According to GGA-PBEsol, a (11-20)-oriented CePdP surface in P63/mmc (thickness t = 6.2 Å) has a mean density of states in a window of roughly ±0.2 eV centred on EF of 2.793 states/eV per atom, a DOS spin polarization near EF of 81.52 % and a highest spin moment of any atom of 0.777 μB.
According to vdW-DF-cx, Cr5NiS8 in P-1 (remark: not the ground state; doubtful: it includes the strain energy of another functional's geometry) has a formation energy from the elements of -0.77 eV per atom.
According to GGA-PBEsol, substitutional platinum on the iron site (Pt_Fe) in ScFe4P2 in P42/mnm (on 1 of 16 sublattice sites) has an energy of substitution of 0.50 eV.
At the GGA-PBEsol level, Ca3AuSn3Ge2 in P-62m shows a mean density of states in a window of roughly ±0.2 eV centred on EF of 0.421 states/eV per atom.
At the r2SCAN-L level, substitutional niobium on the zirconium site (Nb_Zr) (site 1 of 2) in ordered Hf0.5Zr0.375Ti0.125 in Pmn21 (on 1 of 12 sublattice sites) (remark: doubtful: it includes the strain energy of another functional's geometry) shows an energy of substitution of 0.51 eV.
According to SevenNet-0 (machine-learned potential), Co3Si in I4/mmm has an elastic constant C11 of 362.6 GPa, an elastic constant C12 of 62.78 GPa, an elastic constant C13 of 214.9 GPa, an elastic constant C33 of 211.8 GPa and an elastic constant C44 of 144.5 GPa.
According to HSE, a neutral vacant gallium site (Va_Ga) in Mg5In2Ga in C2/m (32 atoms per supercell, pure elements as reference) (remark: doubtful: it includes the strain energy of another functional's geometry) has a defect formation energy of 1.47 eV.
According to r²SCAN, a neutral nickel-on-copper antisite (Ni_Cu) in CoNi3CuAl5 in P4mm (supercell size: 40 atoms) (remark: doubtful: the result may have an error that comes from the set-up or the analysis) has an average nearest-neighbor outward relaxation at the defect site of -0.021 angstrom.
At the MS0 level, an ultrathin sheet of Cu2MoCl6 in R3 (N = 2 layers) shows a mean density of states in a window of roughly ±0.2 eV centred on EF of 0.496 states/eV per atom, a DOS spin polarization near EF of 99.92 % and a highest spin moment of any atom of 2.007 μB.
At the r²SCAN level, a neutral Co-on-Ir antisite in Fe4IrCoSi2 in P-4m2 (32-atom cell) shows a mean density of states in a window of roughly ±0.4 eV centred on EF of 0.486 states/eV per atom, a DOS spin polarization near EF of -10.74 %, a total magnetization of the cell of 42.37 μB and a highest spin moment of any atom of 2.923 μB.
At the r²SCAN level, ditantalum pentoxide (Ta2O5) in Pbam shows a formation energy from the elements of -3.00 eV per atom. In experiments on Ta2O5 (phase not stated), the formation enthalpy is -2090 kJ/mol (298 K).
At the BEEF-vdW level, a (1 1 0)-oriented Sr4Cu2Al3 surface in C2/m (thickness t = 15.5 Å) (remark: doubtful: it includes the strain energy of another functional's geometry) shows a surface energy γ of 0.72 J/m^2.
At the SevenNet-0 (machine-learned potential) level, MgZn3S2TeSe in Pm shows a polycrystalline transverse sound velocity of 2.061 km s⁻¹ and a Debye temperature from elastic constants of 239.1 K.
At the GGA-PBEsol level, substitutional cadmium on the copper site (Cd_Cu) in Cu2Cr3TaS8 in P2/m (on 1 of 4 sublattice sites) (remark: not the ground state) shows an energy of substitution of -0.10 eV.
According to optB88-vdW, substitutional platinum on the gold site (Pt_Au) in L10 AuCu in P4/mmm (on 1 of 16 sublattice sites) (remark: doubtful: it includes the strain energy of another functional's geometry) has an energy of substitution of -0.26 eV.
At the MS-B86bl level, a neutral native fluorine interstitial (F_i) in Ag3SbF12 in P-1 (32 atoms per supercell, pure elements as reference) (remark: doubtful: it includes the strain energy of another functional's geometry) shows a defect formation energy of 0.65 eV.
According to PBEsol+DMFT, a (1 0 0)-oriented Fe5Co4Ge surface in C2/m (thickness t = 5.7 Å) has a maximum PM-phase persistent d-shell moment of 2.724 μB and a largest equal-time local magnetic moment of any d shell of 2.878 μB.
At the TASK level, a sheet of AsP3 (remark: doubtful) shows a conduction band minimum below the vacuum level of 3.44 eV.
According to r²SCAN, Rb2CdFCl3 in Immm has an electron effective mass of 0.48 m₀.
At the HSE level, a (1 1 0)-oriented IrRh2Al3 surface in P4/mmm (thickness t = 8.4 Å) shows a computed VBM–CBM gap of 0.00 eV.
According to r²SCAN, substitutional bismuth on the cadmium site (Bi_Cd) in cadmium silicon diphosphide chalcopyrite (on 1 of 10 sublattice sites) has a computed widest DOS gap near the Fermi level EF of 0.521 eV and a computed gap between the highest occupied and lowest unoccupied levels of 0.000 eV. Measurements on undoped CdSiP2 (I-42d) find a band gap of 2.2 eV.
At the r²SCAN level, Ga substituting for Al (site 2 of 2) in La9Al3N2 in P-3m1 (1 in 6) shows an energy of substitution of -0.33 eV.
At the LAK level, Mo2GaB in P63/mmc shows a mean density of states in a window of roughly ±0.4 eV centred on EF of 0.404 states/eV per atom.
At the PBEsol+DMFT level, the (100) surface of Fe3Al2 in Fdd2 (6.4 Å film) (remark: doubtful: the cells may differ in a second way, such as a distortion that only some of them made, so their differences needn't come from the stated change) shows a maximum PM-phase persistent d-shell moment of 1.682 μB, a largest equal-time local magnetic moment of any d shell of 2.277 μB and a ratio of the quasiparticle effective mass to the band mass of 3.221.